At the DD-RSH-CAM level, rhombohedral LiYS₂ (R3m, #160) shows a calculated band gap of 3.42 eV.
At the HSE06 level, NiZnAl (P42/mmc) shows a volume of 14.8 Å³/atom.
At the HSE06 level, orthorhombic Hf₂ZrVN₄ (Pmmm, #47) (constrained to the Hf₂ZrTiN₄ lattice) shows a density of states within about 0.2 eV of the Fermi level of 0.186 states/eV per atom, a spin polarisation near the Fermi level of -13.26 % and a largest spin moment on one atom of 2.088 μB.
At the WC level, tetragonal TaSn₂ (I4/mcm, #140) shows a volume of 22.2 Å³/atom. In the lab, TaSn2 (Fddd) shows a volume of 22.04 Å³/atom (diffraction).
According to AM05, trigonal Bi₂O₂S (bismuth oxysulfide) (P3̄m1, #164) (remark: without LO-TO splitting) has a highest zone-center phonon of 384 cm-1.
At the HSE06 level, orthorhombic ScSn₂NbO₆ (Amm2, #38) shows a calculated band gap of 3.23 eV.
According to r²SCAN, monoclinic SnZrGe₂O₇ (C2, #5) has a volume of 13.7 Å³/atom.
According to HSE06, tetragonal LaAsO₄ (lanthanum arsenate) (I4₁/amd, #141) has a calculated band gap of 6.16 eV.
At the PET-MAD-S 1.6 (machine-learned potential) level, trigonal Mg₂ZnPb₃Se₃Te₃ (P31m, #157) (remark: without LO-TO splitting) shows a highest zone-center phonon of 245 cm-1.
At the rVV10 level, HfSn2S3Se3 (P3m1) shows a calculated smallest direct gap of 0.991 eV.
According to r2SCAN+D3(BJ), monoclinic Ba₂BiNbO₆ (C2/m, #12) (+1.6% [001] uniaxial strain) has a calculated band gap of 2.29 eV. When Ba2BiNbO6 (double perovskite, R-3) is measured, the band gap is 2.8 eV (film, 300 K, UV-vis-NIR absorption).
At the SOGGA level, monoclinic In₂GaAsPSb (Cm, #8) shows a shear modulus (Hill average) of 29.25 GPa, a Young's modulus (Hill average) of 75.34 GPa, a Poisson's ratio (Hill average) of 0.288, a Vickers hardness (empirical estimate) of 4.417 GPa, a longitudinal speed of sound in a polycrystal of 4.253 km/s and a transverse speed of sound in a polycrystal of 2.322 km/s.
At the SevenNet-l3i5 (machine-learned potential) level, Mo4Ir3Pt (Fmm2) shows a shear modulus (Hill average) of 84.85 GPa, a Young's modulus (Hill average) of 232.8 GPa, a Poisson's ratio (Hill average) of 0.372, a longitudinal speed of sound in a polycrystal of 5.124 km/s, a transverse speed of sound in a polycrystal of 2.315 km/s and an elastic Debye temperature of 314.1 K.
At the PBEsol+SOC level, monoclinic K₂CoF₂Br₂ (C2/m, #12) shows a magnetic moment of 0.43 μB/atom.
At the rSCAN level, tetragonal TlNaS (P4/nmm, #129) shows an electron effective mass of 0.29 m_e.
According to r²SCAN, rhombohedral Cd₃HgSeTe₃ (R3m, #160) (remark: without LO-TO splitting) has a highest zone-center phonon of 166 cm-1.
According to PBEsol, orthorhombic Mo₂WSi₆ (C222, #21) has a bulk modulus of 226 GPa.
At the HSE06 level, triclinic AlIn₅SbAs₅ (P1, #1) shows a formation energy of -0.20 eV/atom.
At the OFR2 level, In5Br3I2 (C2/m) shows a calculated band gap of 1.22 eV.
According to AM05, SrPb2Se3 (P-3m1) has a formation energy of -1.12 eV/atom.
According to PBEsol, monoclinic Mn₃ZnS₂Te₂ (Pm, #6) has a hole mass (harmonic mean over directions) of 0.449 m_e, a shear modulus (Hill average) of 14.72 GPa, a Young's modulus (Hill average) of 38.66 GPa, a largest spin moment on one atom of 4.009 μB, a Poisson's ratio (Hill average) of 0.313 and a longitudinal speed of sound in a polycrystal of 3.292 km/s.
At the PBEsol level, β-TaNO (P21/c) (+1% biaxial strain in the (001) plane) shows a volume of 10.7 Å³/atom. Experiment gives unstrained TaNO (P21/c) a volume of 10.66 Å³/atom (diffraction).
At the r²SCAN level, Na2AgBr3 (I4/mmm) shows a lattice constant a of 4.158 Å, a lattice constant c of 17.66 Å, a density of 4.281 g/cm³, a mean distance to the nearest neighbour of 2.914 Å and a mean distance from Br to its 6 nearest neighbours of 2.941 Å.
According to HSE06, cubic LiTiPdAl (F4̄3m, #216) has a calculated smallest direct gap of 1.627 eV and a hole mass (harmonic mean over directions) of 0.916 m_e.
According to LDA (VWN), HfNbMo6 (P4/mmm) has a density of states within about 0.2 eV of the Fermi level of 0.612 states/eV per atom.
At the HSE12 level, tetragonal CuMnAs (P4/nmm, #129) (-3% biaxial strain parallel to (001)) (remark: not the ground state; doubtful: it relaxed to a cell whose proportions differ from the given one's by over 8%) shows a calculated band gap of 0.00 eV.
According to PET-OMAD-S (machine-learned potential), Ti4AlAg3 (I4/mmm) has a bulk modulus of 119 GPa.
According to PBEsol, LiAgMoO4 (I-4) has a static dielectric constant of 6.5.
According to PBEsol, monoclinic In₃AlAs₄ (Pm, #6) has a volume of 26.7 Å³/atom.
At the HSE06 level, 15R-silicon carbide (R3m, #160) (-0.8% biaxial strain parallel to (112̄0)) shows a calculated band gap of 2.77 eV. As measured, unstrained SiC (15R, R3m) has a band gap of 3.0 eV (indirect).
At the HSE06 level, tetragonal ZrCoNiSi₂ (I4̄m2, #119) (-1% [001] uniaxial strain) shows a volume of 13.6 Å³/atom.
According to r²SCAN, L12 MnNi₃ (Pm3̄m, #221) ((001)-plane biaxial strain: +1.6%, cell clamped out of plane) has a lowest optical phonon at the zone centre (negative if imaginary) of 200.6 cm⁻¹.